DFT results

Ag2GeRuSiS5 in Cc, no spin by r²SCAN+rVV10 => volume 18.2 Å³ per atom
Mn3Co2Ge5 in P21/m by DFT (r2SCAN) => density 6.71 g/cm³, energy above competing phases 86 meV/atom, cohesive energy 3.94 eV/atom, states at Fermi level 0.27 per eV per atom
Cr2WSe5 in P-3 by r²SCAN+rVV10 => energy above competing phases 36 meV/atom, states at Fermi level 0.13 per eV per atom
chalcopyrite CdSiAs2 in I-42d by G₀W₀@HSE06 => least direct gap by G0W0 from HSE06 1.66 eV, excess of the least direct gap over the band gap by G0W0 from HSE06 0.00 eV; vs experimental value: band gap 1.55 eV (chalcopyrite, 298 K, direct)
WV₂O₇ in P2₁, monoclinic by r²SCAN+U+rVV10 => calculated band gap 0.70 eV
(112) AlNi₉Lu₂ surface in Cmmm, orthorhombic by DFT (r2SCAN) => surface energy 2.22 J/m²
lanthanum orthoferrite in Cmcm, orthorhombic by DFT (r2SCAN) => volume 15.2 Å³ per atom; vs experimental value: LaFeO3 (Pnma): volume 12.14 Å³/atom (275 K, diffraction)
Ta3O2 in P4/mmm by DFT (r2SCAN) => bulk modulus 236 GPa
NaRb₇Ge₆Si₂ in Pa-3, cubic by DFT (r2SCAN) => volume 35.6 Å³ per atom
AlBiO₃ in Cm, monoclinic, wavelength: 532 by hybrid DFT (HSE06) => refractive index at 532 nm on HSE06's bands 2.29, birefringence at 532 nm on HSE06's bands 0.186
Hf₂GeO₆ in P-31c, trigonal by DFT (r2SCAN) => formation energy -3.02 eV per atom
TaCO₄ in P2₁/c, monoclinic by r²SCAN+rVV10 => calculated band gap 3.22 eV
HfNi4As4 in I4/mmm by r²SCAN+rVV10 (remark: the magnetic order is undecided) => largest atomic moment 0.18 μB, magnetisation 0.00 T, size of the spin polarisation at Fermi level 0.00 %, lead of parallel spins over the best other order -1 meV per magnetic atom
CoFe₂ in I4/mmm, tetragonal by r²SCAN with spin-orbit coupling in second variation => orbital moment of the most magnetic atom in r2SCAN 0.044 μB
Al₂FeTa in P1, triclinic by DFT (r2SCAN) => largest atomic moment 2.73 μB, magnetisation 0.18 T, size of the spin polarisation at Fermi level 8 %, lead of parallel spins over the best other order -25 meV per magnetic atom
RuY₂O₅ in I4/m, tetragonal by DFT (r2SCAN) => largest atomic moment 0.79 μB, magnetisation 0.00 T, lead of parallel spins over the best other order -87.9 meV per magnetic atom